Simulation summary

At the DFT-HSE06 level, monoclinic Ni<sub>2</sub>CoP<sub>2</sub>O<sub>8</sub> (space group #4) shows a sizes of the largest moments within atomic spheres (Co) of 2.62 μB and a sizes of the largest moments within atomic spheres (Ni) of 1.73 μB.
According to DFT-HSE06, monoclinic NiZnP<sub>4</sub>O<sub>12</sub> (space group #15) has a sizes of the largest moments within atomic spheres (Ni) of 1.75 μB.
In experiments on MnSrO3 (Pm-3m), the ordered moment is 2.6 μB (for Mn, 77 K, neutron diffraction). According to DFT-HSE06, monoclinic MnSrO<sub>3</sub> (space group #12) has a sizes of the largest moments within atomic spheres (Mn) of 2.57 μB.
According to DFT-HSE06, trigonal LaGeTeO<sub>6</sub> (space group #149) has a sizes of the largest moments within atomic spheres (Te) of 0.14 μB and a sizes of the largest moments within atomic spheres (O) of 0.12 μB.